Computed values

Compound  Space group  System  Method  Remark  Result  experiment
cubic Laves phase LuAl2  -  -  GGA-PBEsol  -  volume 19 Å³ per atom  -
barium iron fluoride BaFeF4  Cmc2_1  -  B3LYP  -  theoretical lowest direct bandgap 4.10 eV  -
NH6AsO4  I-42d  -  B3LYP  -  volume 10 Å³ per atom  volume = 9.53 Å³/atom (diffraction)
wurtzite gallium mononitride  P6_3mc  -  LDA  the highest of several in any direction  wavenumber of the LO mode at the zone centre 736 1/cm  zone-centre LO phonon = 92 meV
K3Ta2AsS11  Cc  -  PBE+D3  -  volume 24 Å³ per atom  volume = 24.22 Å³/atom (100 K, diffraction)
gadolinium ferroborate  R32  -  r²SCANh  in its own antiferromagnetic order  net magnetic moment μ 0.0 μB per atom  -
orthoferrite YbFO  Pnma  -  r²SCAN+D4  -  length of lattice vector a 5.551 Å; unit-cell parameter b 7.521 Å; unit-cell parameter c 5.208 Å  a = 5.557, b = 7.57, c = 5.233 Å (diffraction, on the paper's own axes)
monoclinic B2S3  P21/c  -  BLYP  it relaxed far from the starting structure  formation energy -0.5 eV per atom  formation enthalpy = -252.3 kJ/mol (monoclinic, 298 K)
α-BeH2  Ibam  -  GGA-PBEsol  -  theoretical lowest direct bandgap 4.86 eV  -
corundum (aluminum(III) oxide)  -  -  r²SCAN  -  εs 10  static permittivity = 9.6 (α, at 1 MHz)
Magnéli phase tetratitanium heptaoxide  -  -  r²SCAN  -  Ti spin magnetic moment ms 0.39 Bohr magnetons  -
thallium copper selenide TlCuSe2  I-42d  -  GGA-PBEsol  -  formation energy -0.2 eV per atom  formation enthalpy = -98 kJ/mol (at 298 K, by electromotive force measurements)
cesium thulium cadmium telluride CsTmCdTe3  Cmcm  -  r²SCANh  -  length of lattice vector a 4.488 Å; unit-cell parameter b 17.103 Å; unit-cell parameter c 11.765 Å  a = 4.457, b = 16.824, c = 11.696 Å (293 K, diffraction, on the paper's own axes)
BiVO2(SeO3)2  P2_1/c  -  vdW-DF3-opt2  -  volume 14 Å³ per atom  volume = 13.71 Å³/atom (293 K, diffraction)
β-germanium disulphide  P2_1/c  -  PBE+D3  -  volume 25 Å³ per atom  volume = 25.78 Å³/atom (diffraction)
chalcopyrite CGSe  -  -  RPBE  -  vL 4.16 km/s; transverse sound velocity 2.31 km/s; TD 264 K  Debye temperature = 275 K (chalcopyrite)
skutterudite iridium triarsenide  -  -  BLYP  -  formation energy -0.3 eV per atom  -
barium yttrium indium selenide Ba2YInSe5  Cmc2_1  -  B3LYP  -  volume 32 Å³ per atom  volume = 29.37 Å³/atom (153 K, diffraction)
bismuth copper selenium oxide  P4/nmm  at the r2SCAN geometry  mBJ  -  theoretical lowest direct bandgap 0.96 eV  -
Zn2MoO4(SeO3)  P2_1  at the r2SCAN geometry  G0W0 from r²SCAN  -  theoretical lowest direct bandgap 6.25 eV  -
β-magnesium molybdate  -  -  optB88-vdW  -  volume 14 Å³ per atom  volume = 13.23 Å³/atom (293 K, diffraction)
CsHoZnTe3  Cmcm  on the r2SCAN+rVV10 structure  r²SCANh  4f levels left out  theoretical energy gap 2.2 eV  band gap = 2.12 eV (orthorhombic, approximate)
siderite (iron(II) carbonate)  R-3c  -  revPBE  -  εs 12  static permittivity = 6.78 (siderite, average value, mineral powder)
Heusler Fe2MnSi  -  -  r²SCAN+D4  -  length of lattice vector a 5.554 Å  a = 5.664 Å (L2_1 full Heusler, 300 K, powder XRD)
GdSi  Pnma  -  r²SCAN  in its own antiferromagnetic order  net magnetic moment μ 0.0 μB per atom  saturation moment per atom = 3.65 μB (single crystal, in a saturating field, 4.2 K, pulsed-field magnetization up to 40 T)
Heusler Mn2VGa  -  -  BLYP  -  volume 13 Å³ per atom  volume = 14.15 Å³/atom (diffraction)
alpha-cerium dicarbide  -  -  r²SCAN  -  cohesive energy 6.71 eV per atom  -
PbO-type ferrous telluride  -  -  HSE06+D3  D3 may have made this false; in its own antiferromagnetic order  net magnetic moment μ 0.0 μB per atom  -
CsGeB3O7  Pna21  -  r²SCAN  -  length of lattice vector a 9.580 Å; unit-cell parameter b 9.855 Å; unit-cell parameter c 7.018 Å  a = 9.542, b = 9.823, c = 7.009 Å (293 K, diffraction, on the paper's own axes)
copper indium ditelluride  I-42d  structure from r2SCAN with the rVV10 vdW correction  HSE06 with spin-orbit coupling  -  theoretical lowest direct bandgap 0.77 eV  band gap = 0.95 eV
B2 YIr  -  -  BEEF-vdW  -  Ir spin magnetic moment ms 0.00 Bohr magnetons  -
Pd3P2S8  P-3m1  on the r2SCAN+rVV10 structure  PBE0  -  theoretical energy gap 3.3 eV  band gap = 2.12 eV